HSE06 run on IrCoLaGe2 (space group I-4m2) finished: electronic density of states near the Fermi level (within about 0.2 eV) = 0.257 states/eV per atom
DD-PBE0 run on wurtzite BP (space group P63mc) finished: calculated lowest direct bandgap = 3.457 eV [lab value: BP (F-43m): smallest direct gap 4.25 eV (film, photo- and electroreflectance)]